Computed values

PBE0 predicts that α-Ge3N4 has a theoretical E_gap of 4.66 eV.
PBEsol+U gives RuFeSe4 (space group P2/m) an atomic volume of 17.3 A^3/atom.
GGA-PBEsol gives Al2AsSb (space group P-4m2) (remark: doubtful) a one-third of the trace of the high-frequency dielectric tensor of 11.50 and an isotropically averaged refractive index n(λ → ∞) of 3.391.
GFN1-xTB (tight binding) predicts that GeSi4C5 (space group R3m) (at 1.5 GPa) (remark: doubtful: it relaxed to a cell whose proportions differ from the given one's by over 8%) has an atomic volume of 11.7 A^3/atom.
PET-MAD-S 1.6 (machine-learned potential) gives PtTa4C4Sn (space group P3m1) (at 3 GPa) an atomic volume of 15.5 A^3/atom.
Tersoff (force field) predicts that SiC2 (space group P-3m1) ((0001) in-plane biaxial strain of -1%) has an elastic strain energy of 69.81 meV/atom and an average in-plane normal stress (+ tensile, − compressive) of -106.1 GPa.
GGA-PBEsol predicts that AgCoO2 (space group R-3m) has an atomic volume of 10.4 A^3/atom.
HSE gives tetragonal perovskite SrRuO3 (space group I4/mcm) a largest single-site spin moment (m_max) of 1.137 Bohr magnetons. Experiment gives SrRuO3 (Pnma) an ordered moment of 1.4 μB (for Ru, neutron powder diffraction).
GW (G0W0 from PBE) predicts that GaAl3N4 (space group P-43m) ((001) in-plane biaxial strain of -1%) has a theoretical E_gap of 4.69 eV. In experiments on Al0.75Ga0.25N (alloy, wurtzite, P63mc), the band gap is 5.25 eV (film, 300 K, deep-UV photoluminescence).
SevenNet-l3i5 (machine-learned potential) gives Na2TaNbO6 (space group Pm) a GH of 34.16 GPa, an E_Hill of 95.27 GPa, a νH of 0.395, a polycrystalline longitudinal sound velocity of 6.043 km/s, a transverse acoustic velocity vT in polycrystalline form of 2.522 km/s and a Debye temperature (elastic) of 362.5 K.
MS2 gives AgInBi2 (space group Immm) (-1% biaxial strain in the (001) plane) a D(E) averaged from about 0.2 eV below to about 0.2 eV above EF of 0.475 states/eV per atom and an average Fermi velocity of 9.033 10⁵ m/s.
GGA-PBEsol predicts that TaNbAs2 (space group Imm2) ((001) in-plane biaxial strain of -1%) has an elastic strain energy of 3.778 meV/atom and an average in-plane normal stress (+ tensile, − compressive) of -3.366 GPa.
r²SCAN gives CdSn3S4 (space group P4mm) (remark: doubtful: it includes the strain energy of another functional's geometry) an E_f of -0.35 eV atom⁻¹.
MACE-MPA-0 (machine-learned potential) predicts that L21 Ni2ZnGe has an E_f of -0.23 eV atom⁻¹.
GGA-PBEsol predicts that LiRhCuBi (space group F-43m) (in the LiRhPdBi lattice) has a D(E) averaged from about 0.2 eV below to about 0.2 eV above EF of 0.617 states/eV per atom and an average Fermi velocity of 5.006 10⁵ m/s.
GGA-PBE predicts that CaSnZr2S6 (space group P4/mmm) has a lowest optical-branch frequency at the BZ center (negative for an imaginary mode) of -137.2 cm⁻¹.
MACE-MPA-0 (machine-learned potential) predicts that Cu3ZnO4 (space group Cmmm) has an atomic volume of 9.8 A^3/atom.
GFN1-xTB (tight binding) gives GaP (space group F-43m) (on the lattice of InP) a polycrystalline longitudinal sound velocity of 4.633 km/s, a transverse acoustic velocity vT in polycrystalline form of 2.997 km/s and a Debye temperature (elastic) of 327.8 K. When unstrained GaP (zincblende, F-43m) is measured, the Debye temperature is 456 K.
GFN1-xTB (tight binding) gives GaAl2P3 (space group I-4m2) (-1% biaxial strain in the (100) plane) an elastic strain energy of 1.868 meV/atom and an average in-plane normal stress (+ tensile, − compressive) of -1.420 GPa.
GGA-PBEsol gives InAgO (space group Cmme) a D(E) averaged from about 0.4 eV below to about 0.4 eV above EF of 0.129 states/eV per atom.
PBE+D3(BJ) predicts that WMoS4 (space group R3m) (under uniaxial strain of +1.5% in the [1-100] direction) has a cell length a of 3.188 angstrom, a unit-cell parameter c of 35.96 angstrom, a D_calc of 6.483 g/cm^3, a mean nearest-neighbour (NN) spacing of 2.403 angstrom, a shortest W nearest-neighbour distance of 2.406 angstrom and a longest W–neighbour distance in the first coordination sphere of 2.419 angstrom.
MACE-MPA-0 (machine-learned potential) predicts that CoNiAl2 (space group P4/mmm) (at 16 gigapascals) has a lowest optical-branch frequency at the BZ center (negative for an imaginary mode) of 197.7 cm⁻¹.
GGA-PBEsol predicts that MgHgS2 (space group P-4m2) ((001) in-plane biaxial strain of -2.4%) (remark: doubtful) has a static dielectric constant κ of 12.4.
PET-OMat-S (machine-learned potential) predicts that BiVAl2O6 (space group R3) (remark: without LO-TO splitting) has a highest phonon wavenumber at q = 0 (without LO–TO splitting) of 681 cm⁻¹.